First-principles data

| Crystal | Symmetry | Case | measured | Functional | Result |
|---|---|---|---|---|---|
| TaNbCN | #25 | (010)-plane biaxial strain: -1.2% | - | PBEsol | average DOS within approximately ±0.2 eV of the Fermi level 0.506 states/eV per atom; average Fermi velocity 3.910 10⁵ m/s; E_strain 7.530 meV per atom; ⟨σ_∥⟩ (tension positive) -9.244 GPa |
| L12 VRh3 | - | - | volume 13.55 Å³/atom (diffraction) | LDA | V/N 13.0 Å3/atom |
| Ga2Al2GeO8 | #12 | uniaxially strained by +0.5% along [010] | - | PBEsol | V/N 10.4 Å3/atom |
| HfZr2SiO8 | #25 | - | - | HSEsol | theoretical E_g (direct) 3.024 eV |